Computed values

DD-r2SCANH with spin-orbit coupling run on delafossite AgScO2 (R-3m) finished: bandgap difference (lowest direct − fundamental, DD-r2SCANH) = 0.64 eV
r2SCAN+rVV10 run on Tl3SbTeS2 (Cm), (22-1) surface finished: ionisation potential from a semi-local functional = 4.33 eV, χ (semilocal DFT) = 3.89 eV
r2SCAN run on RbLiY2O4 (P2/m) finished: formation energy from the elements = -3.01 eV/atom
r2SCAN run on Si7P6S2 (P2/m) finished: formation energy from the elements = -0.25 eV/atom
r2SCAN run on LaGdAc2O6 (C2/m) finished: E(lowest non-FM order) − E(FM) = -0.8 meV per magnetic atom
the learned potential PET-OMat (on structures that it relaxed and DFT didn't) run on DyPaO4 (R-3m), ion: Cu, by: interstitial finished: MLIP-predicted Em(Cu_i) = 1.34 eV, energy barrier for interstitial copper migration in three dimensions from a machine-learned interatomic potential = 3.93 eV
r2SCAN with independent particles and HSE06's gap, where absorption reaches 1 per μm run on Al3BC3 (P63/mmc), gap: HSE06, wavelength: 589, thickness: 500 (remark: by direct transitions alone, 1.30 eV above the indirect gap) finished: optical absorption edge taken at α = 1 μm⁻¹ = 3.92 eV
VASP (PBEsol with hybrid band edges) run on SnS doped to 10^18.1 cm⁻³ with sodium, grown at 500 °C in 10^−4 bar of hydrogen with the anion chemical potential a fraction 1 of the way from the anion-poor to the anion-rich limit, and subsequently annealed at 350 °C (remark: hydrogen from H2 or its compound with the anion, whichever gives it the lower chemical potential; in holes, at the solubility limit) finished: doping limit in cm⁻³ (log10) = 20.23
r2SCAN+rVV10 run on TlMgGaS4 (I-4) finished: formation energy from the elements = -0.83 eV/atom
r2SCAN run on KCu3Te2 (C2/m) finished: volumetric mass density = 5.74 g cm⁻³, decomposition energy ΔEd (compound minus competing phases) = 22 meV per atom, E_coh = 3.24 eV/atom
Our DFT code (PBE) run on Y3Si5/Si interface with 1/3 ML Al in plane 1 and a doping concentration of 1 × 10²⁰ cm⁻³ finished: electron Schottky barrier = 0.337 eV, interfacial work of separation = 2.71 J/m², Fermi level depth in the slab's bands = 0.00 eV, log₁₀ ρc (p-type) = -8.32 Ω cm²
Our DFT code (LDA) run on Si(111) terminated with 2/3 F and 1/3 N under +3% strain finished: energy of grafting = 0.236 eV per site, ionisation energy = 5.76 eV, electron affinity (E_vac − EC) = 5.48 eV
r2SCAN run on LaPtGe (Pnma), no spin finished: volumetric mass density = 10.32 g cm⁻³, E_coh = 5.64 eV/atom, D(EF) = 0.756 per eV per atom
r2SCAN run on LaPdCu4 (F-43m) finished: magnetic moment = 0.00 μB/atom
DD-r2SCANH with spin-orbit coupling run on Cu2CdI4 (I222) finished: calculated band gap = 3.34 eV
r2SCAN run on ZrIr2 (Fd-3m) finished: cell volume per atom = 16.8 Å^3/atom [measured: volume 16.61 Å³/atom (diffraction)]
PBE run on IrCu4Ga (Cmmm) finished: cell volume per atom = 12.9 Å^3/atom
r2SCAN+rVV10 run on Rh5VTe2S2 (P4mm) finished: cell volume per atom = 17.2 Å^3/atom
HSE06 run on zircon ScVO4 finished: calculated band gap = 4.17 eV [measured: optical gap 3.49 eV (77 K, lowest band of the luminescence excitation spectrum)]
RPBE run on MgNbN2 (I41/amd), (001) surface finished: hydrogen adsorption energy calculated with the RPBE functional = 0.12 eV
VASP (PBE+U) run on C–Si in GaN finished: defect level above the VBM = 0.3469 eV, log₁₀ of the hole capture coefficient Cp = -6.41 cm³/s, radiative electron capture coefficient = 4.08 10⁻¹³ cm³/s
PBE run on ScZr3 (I4/mmm), (112) surface finished: E_surf = 1.40 J/m²
r2SCAN run on Ba3WO6 (Fm-3m), (100) surface (remark: perhaps lowered by a distortion) finished: E_surf = 0.48 J/m²
r2SCAN run on BaTa2O6 (Fm-3m) finished: cell volume per atom = 14.1 Å^3/atom
HSE06 run on CuAcO2 (Pnma) finished: calculated minimum direct band gap = 3.90 eV
r2SCAN+rVV10 run on La3SbAs2 (P4/nmm), (110) surface finished: E_surf = 0.70 J/m²
r2SCAN run on Gd2Ni (P63/mmc) (remark: the magnetic order is undecided) finished: magnetic moment = 5.09 μB/atom
r2SCAN run on Cd2GeS4 (I-4) finished: volumetric mass density = 4.22 g cm⁻³, decomposition energy ΔEd (compound minus competing phases) = 13 meV per atom, E_coh = 3.17 eV/atom
r2SCAN+rVV10 run on Ca3La8N9H2 (C2/m), (401) surface finished: work function = 2.29 eV
r2SCAN+rVV10 run on Ta2CS2 (R3m) finished: formation energy from the elements = -0.83 eV/atom
VASP (PBEsol with hybrid band edges) run on silicon containing 10^20.25 aluminum atoms per cm³, grown in a 10^−1 bar hydrogen atmosphere at 625 °C and then heat-treated at 300 °C (remark: in holes, at the solubility limit) finished: doping limit in cm⁻³ (log10) = 17.81
r2SCAN run on YCu4Al8 (I4/mmm) finished: formation energy from the elements = -0.34 eV/atom